Simulation summary

Experimentally, SrO (Fm-3m) has a volume of 14.99 Å³/atom (diffraction). Within DFT (PBEsol), SrO (space group P63/mmc) (started as wurtzite) is found to have a volume of 19.9 Å³/atom.
F3Lu3SSe2 (space group R32, #155) was studied in r2SCAN+SOC, where its volume equals 16.8 Å³/atom.
As3Ga3InN (space group Pm, #6) was studied in DFT (PBEsol), where its volume equals 20.6 Å³/atom.
As measured, KLiSe (P4/nmm) has a volume of 24.62 Å³/atom (diffraction). KLiSe (space group Pnma, #62) was studied in r2SCAN+rVV10, where its volume equals 23.3 Å³/atom.
Within SG4, Hf2O6PbSr (space group Imm2, #44) is found to have a volume of 13.6 Å³/atom.
Within MACE-MPA-0 (machine-learned potential), AlGa5N6 (space group Cmmm, #65) (-2% biaxial strain in the (001) plane) is found to have a volume of 9.3 Å³/atom.
Cd3MgS2Se2 (space group R3m, #160) (-1% biaxial strain in the (0001) plane) was studied in DFT-LDA, where its volume equals 20.0 Å³/atom.
Within r2SCAN meta-GGA, Pb5CdS6 (space group C2/m) is found to have a volume of 25.6 Å³/atom.
MgNa2Se4Zr (space group P2/m, #10) (-0.5% biaxial strain in the (010) plane) was studied in DFT (PBEsol), where its volume equals 22.5 Å³/atom.
Within r2SCAN meta-GGA, F2Fe2OPb2S2 (space group I4/mmm, #139) is found to have a volume of 16.5 Å³/atom.
Within r2SCAN meta-GGA, AlGaN4Sc2 (space group Cm, #8) is found to have a volume of 10.2 Å³/atom.
NiPt7 (space group Fm-3m, #225) (-1% biaxial strain in the (001) plane) was studied in MEAM (force field), where its volume equals 14.5 Å³/atom.
LiNaS4Ta2 (space group P-3m1, #164) (-0.5% biaxial strain in the (0001) plane) was studied in r2SCAN meta-GGA, where its volume equals 16.5 Å³/atom.
Within MACE-MPA-0 (machine-learned potential), Co2Ta3W (space group Fmm2, #42) (+1.5% biaxial strain in the (001) plane) is found to have a volume of 15.4 Å³/atom.
Within HSE06 hybrid DFT, AuNiTi2 (space group P4mm, #99) (+2.4% biaxial strain in the (100) plane) is found to have a volume of 15.3 Å³/atom.
Experimentally, unstrained ZnSnAs2 (I-42d) has a volume of 25.04 Å³/atom (diffraction). chalcopyrite ZnSnAs2 (space group I-42d) (+0.5% biaxial strain in the (001) plane) was studied in HSE12s, where its volume equals 25.5 Å³/atom.
Within AM05, CdHgSe4Zn2 (space group P3m1, #156) is found to have a volume of 25.7 Å³/atom.
Within r2SCAN meta-GGA, Cu2CdVS2Se2 (space group Fmm2) is found to have a volume of 21.2 Å³/atom.
Al2In2N2PAs (space group Pmm2) was studied in MACE-MPA-0 (machine-learned potential) (remark: doubtful: it relaxed to a cell whose proportions differ from the given one's by over 8%), where its volume equals 17.6 Å³/atom.
Experiment gives CdSe (P63mc) a volume of 28.05 Å³/atom (diffraction). wurtzite CdSe (space group P63mc, #186) was studied in DFT (PBEsol), where its volume equals 28.3 Å³/atom.
Within PET-MAD-S 1.6 (machine-learned potential), Ge2W (space group I4/mmm, #139) (-1% uniaxial strain along [110]) is found to have a volume of 14.9 Å³/atom.
Cs3Mo2NaO8 (space group P-3m1, #164) was studied in LC-ωPBE, where its volume equals 20.8 Å³/atom.
AlGaIn2Te4 (space group I-42m, #121) was studied in rVV10, where its volume equals 31.8 Å³/atom.
Within PET-MAD-S 1.6 (machine-learned potential), BaInBi (space group P3m1) is found to have a volume of 37.6 Å³/atom.
Within r2SCAN meta-GGA, Ti4SiC2S (space group P-6m2) is found to have a volume of 12.7 Å³/atom.
Within PET-OMat-S (machine-learned potential), C5GeSi4 (space group Imm2, #44) is found to have a volume of 10.8 Å³/atom.
Within HSE06 hybrid DFT, P2ScSi2Zr (space group P4mm, #99) is found to have a volume of 17.1 Å³/atom.
Cs2GeP2 (space group Ibam, #72) (-1.2% biaxial strain in the (100) plane) was studied in r2SCAN+SOC, where its volume equals 34.1 Å³/atom.
ClLi6O5P (space group F-43m, #216) was studied in HSE06 hybrid DFT, where its volume equals 10.7 Å³/atom.
Hf2V3Mn (space group R-3m) was studied in SCAN, where its volume equals 15.3 Å³/atom.
Within rVV10, BrCl (space group Cmcm) (-1% biaxial strain in the (100) plane) (remark: doubtful: it relaxed to a cell whose proportions differ from the given one's by over 8%) is found to have a volume of 28.0 Å³/atom.
Cl6Rb3Y (space group R-3, #148) was studied in DFT-LDA, where its volume equals 31.9 Å³/atom.